DFT results

When Hf2Al3 (space group Fdd2) is calculated with PET-OMAD-S (machine-learned potential), the average volume per atom is 17.8 Å3/atom.

We ran MACE-MPA-0 (machine-learned potential) on Sb3AsTa4O16 (space group P2, No. 3) and found that its average volume per atom is 14.1 Å3/atom.

When In2PN (space group P-4m2) is calculated with PET-OMAD-S (machine-learned potential), the average volume per atom is 20.0 Å3/atom.

We ran MACE-MPA-0 (machine-learned potential) on InGa3AsPSb2 (space group Cm) and found that its average volume per atom is 27.3 Å3/atom.

When ordered Hf0.75Ti0.25S2 (space group P2/m, No. 10) is calculated with r2SCAN+D3(BJ), the average volume per atom is 21.4 Å3/atom.

When ordered BaZr0.5Ti0.5O3 (space group P4mm, No. 99) is calculated with rigid-ion Morse (force field) (remark: doubtful), the average volume per atom is 13.8 Å3/atom.

We ran MEAM (force field) on MnFeNi (space group P3m1, No. 156) and found that its average volume per atom is 11.7 Å3/atom.

We ran GGA-PBEsol on CdHgSSe (space group R3m) and found that its average volume per atom is 26.8 Å3/atom.

We ran GGA-PBE on CuGaSSe (space group Cc, No. 9) and found that its average volume per atom is 20.9 Å3/atom.

When Zn6SeTe5 (space group C2, No. 5) is calculated with SevenNet-0+D3(BJ) (machine-learned potential), the average volume per atom is 27.2 Å3/atom.

We ran GGA-PBE on ordered InSb0.5As0.5 (space group P-4m2, No. 115) and found that its average volume per atom is 33.0 Å3/atom.

We ran GGA-PBEsol on MnP-type PtSi and found that its average volume per atom is 14.9 Å3/atom. Experimentally, it has a volume of 14.79 Å³/atom (diffraction).

When Li2ZnSiGeO6 (space group P2, No. 3) is calculated with MACE-MPA-0 (machine-learned potential), the average volume per atom is 13.7 Å3/atom.

When Hf2CN (space group P4/mmm, No. 123) is calculated with SevenNet-l3i5 (machine-learned potential), the average volume per atom is 12.1 Å3/atom.

We ran PET-MAD-S 1.6 (machine-learned potential) on NbWSi4 (space group C2/m) and found that its average volume per atom is 13.9 Å3/atom.

When Ca3CdO4 (space group P4/mmm) is calculated with GGA-PBEsol, the average volume per atom is 13.4 Å3/atom.

When Ta2NbCN2 (space group Amm2) is calculated with DFT-LDA, the average volume per atom is 11.3 Å3/atom.

We ran GGA-PBEsol on ordered Sr1.5Ca0.5HfSnO6 (space group P-4, No. 81) and found that its average volume per atom is 13.2 Å3/atom.

When LaAsTe (space group Pnma, No. 62) is calculated with PET-OMat-S+D3(BJ) (machine-learned potential), the average volume per atom is 27.7 Å3/atom. When it is measured, the volume is 28.05 Å³/atom (153 K, diffraction).

When ordered Ga0.5In0.5Sb (space group Cm, No. 8) is calculated with r2SCAN meta-GGA, the average volume per atom is 25.6 Å3/atom.

When In3Sn (space group I4/mmm, No. 139) is calculated with GGA-PBE, the average volume per atom is 27.7 Å3/atom.

When 3C-SiC is calculated with optB88-vdW, the average volume per atom is 10.7 Å3/atom. When SiC (F-43m) is measured, the volume is 10.35 Å³/atom (diffraction).

We ran GGA-PBE on ordered In0.5Al0.5P0.5Sb0.375As0.125 (space group Cm, No. 8) and found that its average volume per atom is 27.8 Å3/atom.

We ran r2SCAN+rVV10 on MgSiAsP (space group I212121) and found that its average volume per atom is 21.9 Å3/atom.